Simulation summary

Calculations on monoclinic Ba₂LaNbO₆ in C2/m with DFT-PBE yield an electron effective mass of 0.79 electron masses.

Calculations on orthorhombic Pb₂HfTiO₆ in Pmm2 (-2% biaxial strain in the (001) plane) with DFT-PBE yield a volume of 14.1 Å³ per atom.

With DFT-PBEsol, we obtain for tetragonal Ba₂InTaO₆ in P4/mmm (-1% biaxial strain in the (110) plane) an energy relative to the unstrained cell of 2.492 meV/atom and a mean in-plane stress, positive in tension of -2.914 GPa.

Calculations on tetragonal NiMo in P4/mmm (on the lattice of NiCu) with DFT-PBEsol yield a density of states within about 0.2 eV of the Fermi level of 0.881 states/eV per atom, a mean Fermi velocity of 4.716 10⁵ m/s, a largest spin moment on one atom of 0.000 μB, a Drude plasma energy (mean over directions) of 8.278 eV, a Drude plasma energy (in the basal plane) of 8.883 eV and a Drude plasma energy (along c) of 6.909 eV.

With PET-MAD-S 1.6 (machine-learned potential), we obtain for tetragonal ScAs₂S₄I in P4/mmm a formation energy of -0.60 eV per atom.

Calculations on hexagonal ReSTe in P6̄m2 with DFT-PBEsol yield a density of states within about 0.2 eV of the Fermi level of 0.867 states/eV per atom.

With DFT (LDA), we obtain for tetragonal Mn₂CoPd in P4/mmm (remark: doubtful) a magnetic moment of 2.25 μB per atom.

Calculations on Cs2VFeF8 in P2/c with PBE+U yield a formation energy of -3.04 eV per atom.

Calculations on rhombohedral LaGaAl₂O₆ in R3 with MACE-MPA-0+D3(BJ) (machine-learned potential) yield a lowest optical phonon at the zone centre (negative if imaginary) of 120.9 cm⁻¹.

With DFT-PBE, we obtain for orthorhombic Pb₂TiSnO₆ in Pmm2 a formation energy of -1.85 eV per atom.

With PBE+D3(BJ), we obtain for rhombohedral Hf₃Te₄ in R3̄m (+1.5% biaxial strain in the (0001) plane) (remark: doubtful) an energy relative to the unstrained cell of 3.527 meV/atom.

With PET-OMAD-S (machine-learned potential), we obtain for rock-salt BN a shear modulus (Hill average) of 363.1 GPa, a Young's modulus (Hill average) of 821.8 GPa, an elastic constant C11 of 582.3 GPa, an elastic constant C12 of 266.9 GPa, an elastic constant C44 of 627.8 GPa and a Poisson's ratio (Hill average) of 0.132. Experimentally, BN (cubic, F-43m) has a Poisson's ratio of 0.12 (polycrystal, 298 K). Experimentally, BN (phase not stated) has a Young's modulus of 85.91 GPa (ceramic, 296 K, hot-pressed, parallel orientation). Experimentally, BN (zincblende, F-43m) has a shear modulus of 399 GPa (single crystal, Brillouin scattering).

With DFT-r2SCAN, we obtain for Heusler Ru₂FeSn a formation energy of -0.10 eV per atom.

With GFN1-xTB (tight binding), we obtain for orthorhombic RuCo₂NiSi₈ in Pmmm a volume of 14.6 Å³ per atom.

Calculations on trigonal Ti₂HfCN₂ in P3m1 (-3% biaxial strain in the (11-20) plane) with DFT-PBE yield a volume of 10.1 Å³ per atom.

With DFT-PBEsol, we obtain for alpha-quartz SiO2 in P3121 (-1% biaxial strain in the (0001) plane) a volume of 12.7 Å³ per atom. When unstrained SiO2 (P3121) is measured, the volume is 12.58 Å³/atom (diffraction).